DFT results

Formula  Space group  System  Method  Remark  Result  lab value
Cu₆Pb  R3̄m  -  DFT-PBEsol  -  formation energy per atom 0.16 eV/atom  -
merenskyite (PdTe₂)  -  -  DFT-r2SCAN  -  cell volume per atom 25.1 Å3/atom  volume 23.90 Å³/atom (113 K, diffraction)
GaAlPAs  P3m1  biaxial ε∥ = +1.5%, (0001) plane  DFT-PBEsol  doubtful  total (electronic + ionic) dielectric constant 13.0  -
Pb₃Be₃S₂Se₄  Cm  -  GLLB-SC  -  directionally averaged hole effective mass (harmonic mean) 0.666 m_0  -
FeCo₃Ru₄Ni₆  Pm  -  DFT-r2SCAN  -  crystallographic density Dx 9.941 g cm⁻³; mean nearest-neighbor separation 2.496 Å; lattice parameter along the a axis 4.428 Å; cell parameter along the b axis 2.580 Å; lattice constant c 14.54 Å; conventional unit cell angle β 96.13 degrees  -
ZnInPO  Pmc2₁  ε_[100] = -0.75%, uniaxial  DFT-r2SCAN  -  maximum distance from P to its first-shell neighbors 2.519 Å; average transverse strain 0.327 %  -
Pd₂NiSn₄  R3̄m  -  DFT-r2SCAN  doubtful: the k-mesh, or the interpolation on it, may be too coarse  lattice constant c 27.67 Å; d_min(Pd–first shell) 2.598 Å; maximum distance from Pd to its first-shell neighbors 2.930 Å  -
Pb₅S₂SeTe₂  I4mm  at 1 GPa  DFT (LDA)  -  calculated band gap Eg 0.49 eV  -
SrMgAuSi2  I-4m2  -  DFT-HSE06  -  formation energy per atom -0.47 eV/atom  -
Rb₂ZnF₂I₂  I4/mmm  -  DFT-HSE06  -  calculated band gap Eg 3.90 eV  -
Zn2HgSe2Te  Cm  -  PET-OMat-S (machine-learned potential)  -  formation energy per atom -0.46 eV/atom  -
Mg₂Pd₆B  Fm3̄m  ε_[110] = +1.5%, uniaxial  SevenNet-l3i5 (machine-learned potential)  -  cell volume per atom 15.1 Å3/atom  -
ScGaN₂  P3m1  at 3 GPa  DFT-HSE06  -  calculated band gap Eg 3.48 eV  -
PdNi₅  P6̄2m  in the unit cell of MnNi₅  DFT-PBEsol  -  calculated band gap Eg 0.00 eV  -
Y₂CoMnCSi₂  Cm  ε_[001] = -1%, uniaxial  DFT-r2SCAN  -  lattice parameter along the a axis 10.57 Å; cell parameter along the b axis 3.934 Å; lattice constant c 6.683 Å; crystallographic density Dx 5.559 g cm⁻³; mean nearest-neighbor separation 2.145 Å; d_min(Co–first shell) 1.825 Å  -
CrP₂  P6̄m2  -  SevenNet-l3i5 (machine-learned potential)  -  lowest optical-branch frequency at the BZ center (negative for an imaginary mode) 251.8 1/cm  -
ScZr₄TiSn₄  P4/m  -  DFT-r2SCAN  -  formation energy per atom -0.53 eV/atom  -
Pd2Pt2Al  I4/mmm  -  DFT-HSE06  -  calculated band gap Eg 0.00 eV  -
Pt₂AgNiSi₄  Pm  -  DFT (LDA)  doubtful: it includes the strain energy of another functional's geometry  formation energy per atom -0.40 eV/atom  -
Mg2SiO4  P-3m1  -2.4% biaxial strain in the (0001) plane, other dimensions held  DFT-r2SCAN  -  average electron effective mass 0.43 m_0  -
Tl₂WBr₆  Fm3̄m  -  DFT-PBEsol  -  B0 21 GPa  -
TiNbAu₈Ag₂  P4/mmm  -  PET-OMat-S (machine-learned potential)  -  formation energy per atom -0.16 eV/atom  -
Al2NP  Pmma  -  HSE06+D3(BJ)  doubtful: it includes the strain energy of another functional's geometry  formation energy per atom -0.70 eV/atom  -
W₂CoAg  Pmm2  at 6 GPa  MACE-MPA-0 (machine-learned potential)  -  cell volume per atom 14.5 Å3/atom  -